Simulation summary

## CoPt3Al6 (P3m1, No. 156)
LAK results
remark: doubtful: it includes the strain energy of another functional's geometry
formation energy: -0.85 eV/atom

## anatase-type SnO2
WC results
remark: doubtful: it includes the strain energy of another functional's geometry
formation energy: -1.67 eV/atom
measured: SnO2 (rutile, P42/mnm): formation enthalpy -138.8 kcal/mol, or -2.006 eV/atom

## Cs2SnGeBr6 (P4/m)
DFT (PBEsol) results
formation energy: -1.30 eV/atom

## MnMoS3 (P21/m, No. 11)
MACE-MPA-0 (machine-learned potential) results
remark: not the ground state
formation energy: -0.64 eV/atom

## TiCo (Pm-3m, No. 221)
DFT (PBEsol) results
remark: not the ground state
formation energy: -0.41 eV/atom
measured: formation enthalpy -82.6 kJ/mol, or -0.428 eV/atom (298 K, direct synthesis calorimetry)

## PtCu5Sn6 (C2/m)
MACE-MPA-0 (machine-learned potential) results
formation energy: -0.12 eV/atom

## Pb2TiNbSe6 (P-3m1, No. 164)
PET-OMAD-S (machine-learned potential) results
formation energy: -0.61 eV/atom

## RuNi (P3m1, No. 156)
DFT (PBEsol) results
formation energy: 0.13 eV/atom

## IrWS (Pmn21, No. 31)
BLYP results
remark: doubtful: it includes the strain energy of another functional's geometry
formation energy: 0.10 eV/atom

## NiZnO2 (P1, No. 1)
DFT (PBE) results
formation energy: -0.90 eV/atom

## ordered In0.5GaAl0.5O3 (R3, No. 146)
r2SCAN meta-GGA results
remark: doubtful: it includes the strain energy of another functional's geometry
formation energy: -2.27 eV/atom

## Pb3SSe2 (P-3m1, No. 164)
DFT-LDA results
formation energy: -0.31 eV/atom

## MnFe2CoNi8 (C2/m, No. 12)
DFT (PBEsol) results
remark: doubtful: it includes the strain energy of another functional's geometry
formation energy: -0.06 eV/atom

## ordered Al0.5Ga1.5O3 (Cm, No. 8)
DFT (PBEsol) results
formation energy: -2.15 eV/atom

## InBP2 (P3m1, No. 156)
DFT (PBEsol) results
remark: doubtful: it includes the strain energy of another functional's geometry
formation energy: 0.11 eV/atom

## TaSiC2 (R3m, No. 160)
AM05 results
formation energy: 0.12 eV/atom

## TiGe (F-43m)
r2SCAN meta-GGA results
formation energy: 0.34 eV/atom

## ordered In0.5GaAl0.5S3 (Cm, No. 8)
SevenNet-0 (machine-learned potential) results
remark: doubtful: it relaxed to a cell whose proportions differ from the given one's by over 8%
formation energy: -0.69 eV/atom

## BaCaVO4 (I4mm, No. 107)
DFT (PBE) results
remark: doubtful: it includes the strain energy of another functional's geometry
formation energy: -2.79 eV/atom

## Na2MnZnAs2 (P-4m2, No. 115)
SevenNet-0 (machine-learned potential) results
formation energy: -0.36 eV/atom

## ordered Mg0.2Cd0.4Zn0.4S (R3m, No. 160)
MACE-MPA-0 (machine-learned potential) results
formation energy: -0.84 eV/atom

## TaVN2 (Imm2, No. 44)
DFT (PBE) results
formation energy: -1.11 eV/atom

## ordered Hf0.5Ti0.5O2 (Pc, No. 7)
DFT-LDA results
formation energy: -3.73 eV/atom
measured: HfTiO4 (orthorhombic alpha-PbO2 type, disordered, Pbcn): formation enthalpy -2034 kJ/mol (powder, 298 K, oxide-melt solution calorimetry with tabulated oxide enthalpies)

## HfSSe, 2D form
MACE-MPA-0 (machine-learned potential) results
formation energy: -1.27 eV/atom